trigonal Ge3S2Se4 [P-3m1, #164]; vdW-DF2 (remark: without LO-TO splitting); top zone-centre optical mode 304 cm^-1
orthorhombic Ba2ZnCd3Ge4 [C222, #21], fixed Ba2MgCd3Ge4 cell; DFT-PBEsol (remark: without LO-TO splitting); top zone-centre optical mode 188 cm^-1
rhombohedral MgCd2Zn2O5 [R3m, #160], ε_biax = -1% in the (10-10) plane; DFT (r2SCAN) (remark: without LO-TO splitting); top zone-centre optical mode 636 cm^-1
rhombohedral Sn2TiSiO6 [R3, #146], fixed Sn2HfSiO6 cell; rVV10 (remark: without LO-TO splitting); top zone-centre optical mode 655 cm^-1
rhombohedral Ni2PtAg3Bi6 [R-3, #148], ε_biax = +0.5% in the (0001) plane; DFT (r2SCAN) (remark: without LO-TO splitting); top zone-centre optical mode 162 cm^-1
Pt3Zn [I4/mmm]; hybrid DFT (HSE06) (remark: without LO-TO splitting); top zone-centre optical mode 189 cm^-1
rock salt scandium(III) nitride, +3% (110) biaxial strain, out-of-plane dimension fixed; PET-OMat-S (machine-learned potential) (remark: without LO-TO splitting); top zone-centre optical mode 235 cm^-1; vs observed: ScN (Fm-3m): highest zone-centre phonon = 340.7 cm⁻¹ (film, spectroscopic ellipsometry)
rhombohedral Cd3HgS3Te [R3m, #160]; hybrid DFT (HSE06) (remark: without LO-TO splitting); top zone-centre optical mode 264 cm^-1